Simulation summary

Compound & Symmetry & System & measured & Theory & Remark & Maximum zone-center phonon frequency (no LO-TO splitting) [1/cm] \\
\hline
Ni$_3$Ti$_4$W & P4/mmm & - & - & HSE06 & without LO-TO splitting & 331 \\
In$_2$S & Cmcm & -3% biaxial strain in the (001) plane & - & r2SCAN & without LO-TO splitting & 200 \\
CaGeO$_3$ perovskite & Pnma & +1% uniaxial strain along [001] & - & PBEsol & without LO-TO splitting & 747 \\
CdF$_6$Tl$_2$Zn & P4/mmm & - & - & r2SCAN & without LO-TO splitting & 492 \\
Mg2V2O7 & P-1 & -1% biaxial strain in the (010) plane & - & r2SCAN & without LO-TO splitting & 1047 \\
BeCdS$_4$Zn$_2$ & P$\bar{4}$2m & - & - & PBEsol & without LO-TO splitting & 491 \\
HfIr$_2$Sc & Cmmm & - & - & MACE-MPA-0 (machine-learned potential) & doubtful: it relaxed to a cell whose proportions differ from the given one's by over 8%; without LO-TO splitting & 221 \\
α-Li$_2$O & - & +4.5% uniaxial strain along [001] & unstrained Li2O (antifluorite, Fm-3m): highest zone-centre phonon 520 cm⁻¹ (powder, Raman spectroscopy) & PBEsol & without LO-TO splitting & 536 \\
Pb$_6$S$_3$SeTe$_2$ & C2/m & +3.6% shear strain between [010] and [100] & - & PBEsol & without LO-TO splitting & 196 \\
Hf2CuPd & Fm-3m & - & - & HSE06 & without LO-TO splitting & 135 \\
WGe2 & I4/mmm & - & - & PET-MAD-S 1.6 (machine-learned potential) & without LO-TO splitting & 264 \\
SrCa2O3 & Immm & - & - & MACE-MPA-0+D3(BJ) (machine-learned potential) & without LO-TO splitting & 524 \\
ClI$_2$Rb$_3$ & P$\bar{3}$m1 & - & - & r2SCAN & without LO-TO splitting & 123 \\
C$_4$Mo$_2$SiTi & P3m1 & - & - & PBEsol & without LO-TO splitting & 778 \\
HfP$_2$Sc$_2$ & Immm & - & - & r2SCAN & without LO-TO splitting & 386 \\
N$_2$ScZr & P4/mmm & - & - & PBEsol & without LO-TO splitting & 510 \\
CoNiRuW & Pmmm & +2% biaxial strain in the (001) plane & - & PBEsol & without LO-TO splitting & 262 \\
Hg$_2$MgS$_3$ & Cc & +3.6% uniaxial strain along [010], other dimensions held & - & PBEsol & without LO-TO splitting & 319 \\
NiPtRu$_2$ & P4mm & - & - & PBEsol & without LO-TO splitting & 252 \\
Sc4HfTaCo6 & I4/mmm & - & - & SevenNet-0 (machine-learned potential) & without LO-TO splitting & 205 \\
Li$_2$NbO$_6$Ta & Amm2 & +0.5% biaxial strain in the (001) plane & - & PBEsol & without LO-TO splitting & 874 \\
CoHfNiZr & Amm2 & -1% biaxial strain in the (001) plane & - & PBEsol & without LO-TO splitting & 229 \\
chalcopyrite CdP$_2$Sn & I$\bar{4}$2d & +4.5% shear strain between [110] and [001] & - & HSE06 & without LO-TO splitting & 354 \\
GaVO4 & I41/amd & at 6 GPa & - & r2SCAN & without LO-TO splitting & 990 \\